Simulation summary

When unstrained OsSbS (P21/c) is measured, the band gap is 1.2 eV (thermal gap, from data above 700 K, resistivity vs temperature). Calculations on OsSbS (space group P2_1/c, #14) (+4.5% uniaxial strain along [100], other dimensions held) with DFT (PBEsol) yield a theoretical minimum direct band gap of 1.065 eV. With LDA+U, we obtain for Pb2HfTiO6 (space group Fm-3m) (-2.4% uniaxial strain along [110]) a theoretical minimum direct band gap of 2.430 eV. Calculations on GeSi9 (space group Imm2, #44) with HSE06@PBE yield a theoretical minimum direct band gap of 1.378 eV. When GaP0.5As0.5 (alloy, F-43m) is measured, the smallest direct gap is 2.04 eV (polycrystal, 1e+17 carriers per cm³, 300 K, electroreflectance). With HSE06@PBE, we obtain for CuPt-ordered Ga2PAs (+1.5% biaxial strain in the (11-20) plane, other dimensions held) a theoretical minimum direct band gap of 1.512 eV. Calculations on Rb2CdF2Cl2 (space group P4/mmm) with PBE0 yield a theoretical minimum direct band gap of 6.107 eV. With GW (G0W0@LDA), we obtain for HfSnO4 (space group P4/mmm, #123) (at 4 GPa) a theoretical minimum direct band gap of 2.375 eV. Measurements on unstrained Si3N4 (cubic spinel, Fd-3m) find a band gap of 4.8 eV (powder, soft X-ray absorption and emission spectroscopy). With mBJ, we obtain for beta-Si3N4 (+1.5% uniaxial strain along [0001]) a theoretical minimum direct band gap of 5.676 eV. With HSE06@PBE, we obtain for InGaS2 (space group P-6m2, #187) (on the lattice of InGaSe2) a theoretical minimum direct band gap of 1.201 eV. Calculations on In3GaTe4 (space group I422, #97) (+4.5% biaxial strain in the (001) plane) with DFT (PBE) yield a theoretical minimum direct band gap of 0.283 eV. With DFT (PBE), we obtain for a 2D sheet of CaH4ZnO4 (+1% biaxial strain in its plane) a theoretical minimum direct band gap of 2.894 eV. With WC, we obtain for cubic Rb2KInF6 a theoretical minimum direct band gap of 5.573 eV. Calculations on In2PI (space group P-6m2) with hybrid DFT (HSE06) yield a theoretical minimum direct band gap of 1.273 eV. Calculations on Mg4CdZnO6 (space group P-3m1, #164) (+2% uniaxial strain along [11-20]) with DFT (r2SCAN) yield a theoretical minimum direct band gap of 2.739 eV. With revPBE+D3(BJ), we obtain for SrAl2SnO6 (space group I-42m) a theoretical minimum direct band gap of 1.027 eV. Calculations on Cu2ClI (space group Pmc2_1, #26) with DFT (PBEsol) yield a theoretical minimum direct band gap of 0.662 eV. With DFT-LDA, we obtain for AlB3N4 (space group Pmm2, #25) a theoretical minimum direct band gap of 2.745 eV. With DFT (PBE), we obtain for CaSrSn2O6 (space group P4/mmm, #123) a theoretical minimum direct band gap of 1.420 eV. When Mg0.25Zn0.75O (alloy, wurtzite, P63mc) is measured, the band gap is 3.8 eV (film, 300 K, optical absorption). With DFT (PBEsol), we obtain for MgZn3O4 (space group Cm, #8) (at 7.5 GPa) a theoretical minimum direct band gap of 1.336 eV. Calculations on SiCO4 (space group C2221) with hybrid DFT (HSE06) yield a theoretical minimum direct band gap of 8.544 eV. Calculations on Al2GaBAs4 (space group P-42m, #111) (+2.4% biaxial strain in the (001) plane, other dimensions held) with DFT (PBEsol) yield a theoretical minimum direct band gap of 0.627 eV. Calculations on CsBa2AsCl2 (space group P-6m2, #187) (+0.75% uniaxial strain along [11-20]) with DFT (PBE) yield a theoretical minimum direct band gap of 1.036 eV. Experimentally, unstrained Al2O3 (α, R-3c) has a band gap of 8.8 eV (direct). With GW (G0W0@PBE), we obtain for Al2O3 (space group R-3) (+2% uniaxial strain along [0001]) a theoretical minimum direct band gap of 8.483 eV. Calculations on LiInBr2I2 (space group P2/m) (+1% biaxial strain in the (100) plane) with HSE06@PBE yield a theoretical minimum direct band gap of 2.596 eV. With RPBE, we obtain for BaCaSn2O6 (space group Pm, #6) a theoretical minimum direct band gap of 1.559 eV.